At the r2SCAN level, the (110) surface of Ta3Sb (Pm-3n) shows a surface energy σ of 2.08 J m⁻².
According to r2SCAN+rVV10, In3AsSe3 (Cm, monoclinic) has a crystal density of 5.33 g/cm³, an energy above the convex hull of competing phases of 18 meV atom⁻¹ and a cohesive energy of 3.30 eV atom⁻¹.
At the r2SCAN level, the (201) surface of Cu16Al15AsSe16S16 (C2) shows a surface energy σ of 0.50 J m⁻².
Experiment gives EuMnO3 (Pnma) a volume of 11.67 Å³/atom (diffraction). At the r2SCAN level, orthorhombic EuMnO3 shows an atomic volume of 11.2 Å³/atom.
According to HSE06, ordered CdTe0.75Se0.25 (Pmm2, orthorhombic) has a theoretical energy band gap of 1.39 eV.
According to r2SCAN, the (001) Fe2Ni5Ga surface (P4/mmm, tetragonal) (remark: on the Ni side of (001), next to Ni) has a H2O dissociation barrier starting from the gas-phase molecule at the r2SCAN level of 0.22 eV, an energy barrier for H2O dissociation from the molecularly adsorbed state (r²SCAN) of 0.65 eV, a transition-state energy E_TS for dissociative adsorption of H2O (r²SCAN) of 0.22 eV and a dissociative chemisorption energy of H2O with fragments on neighbouring sites at the r²SCAN level of -0.95 eV.
According to RPBE, the (110) Mg4Ag3Al surface (Im-3m, cubic) has a hydrogen adsorption energy calculated with the RPBE functional of -0.02 eV.
According to r2SCAN+rVV10, Ag16Sn7MoTe16Se8 (Pm, monoclinic) has an E_form of -0.13 eV atom⁻¹.
At the r2SCAN level, the (110) GdTl surface (P4/mmm, tetragonal) (remark: on (110), with the saddle 0.17 eV below the gas) shows a H2O dissociation barrier starting from the gas-phase molecule at the r2SCAN level of 0.00 eV.
According to the study of doping limits (r2SCAN, against HSE06's band edges), chalcopyrite MgSiAs2 (I-42d) has an upper limit of the Fermi level under n-type doping, measured down from the CBM of 0.07 eV and a p-type pinning level E_pin − E_VBM of 0.02 eV.
At the r2SCAN level, GeSi2O6 (C2/c, monoclinic) shows an E_form of -2.58 eV atom⁻¹.
According to r2SCAN, TcRhAl2 (Fm-3m) has an atomic volume of 13.5 Å³/atom.
According to r2SCAN, the (110) Sc3GaO surface (Pm-3m, cubic) has a surface energy σ of 1.48 J m⁻².
According to HSE06, as a correction to r2SCAN+rVV10, the (102) Cu2MgGeSe4 surface (I-42m, tetragonal) has a HSE06-calculated ionization energy (IE) of 5.81 eV and an electron affinity (EA) from the HSE06 hybrid functional of 4.55 eV.
At the r2SCAN level, Ba3AlAs3 (Cmce, orthorhombic) shows an E_form of -1.28 eV atom⁻¹.
At the r2SCAN level, Sc6Fe2In (Immm) shows a maximum local magnetic moment of 2.23 Bohr magnetons, a μ_0M of 0.08 T, an absolute spin polarisation at the Fermi level of 5 % and an energy advantage of parallel spin alignment over the best alternative arrangement of 12 meV per magnetic atom.
At the r2SCAN+rVV10 level, melilite-type Ba2MgGe2O7 shows a crystal density of 4.77 g/cm³, an energy above the convex hull of competing phases of -9 meV atom⁻¹ and a cohesive energy of 5.48 eV atom⁻¹.
At the r2SCAN level, the (110) β1-Cu3Al surface (Fm-3m, cubic) shows a ΔE_ads(H2O) at the r²SCAN level of -0.48 eV.
According to r2SCAN, the (10-14) surface of Ta7Co6 (R-3m) has a work function of 4.19 eV.
At the r2SCAN level, MnPtZn2 (Fm-3m, cubic) shows an atomic volume of 14.1 Å³/atom.
At the HSE06+D3 level, PdPS (Pbcn, orthorhombic) shows an atomic volume of 17.2 Å³/atom.
At the r2SCAN+rVV10 level, Ag32Sn7TcSe32 (Cm, monoclinic) shows an E_form of -0.18 eV atom⁻¹.
At the r2SCAN level, orthorhombic Co2Si shows a compression modulus of 235 GPa.
According to an optimally tuned hybrid (PBE-based), Ca2Cd2P3 (C2/m, monoclinic) has an optimally tuned short-range exact-exchange fraction of 20.0 % and a Wannier spread Ω of the orbital used for tuning of 3.58 Å².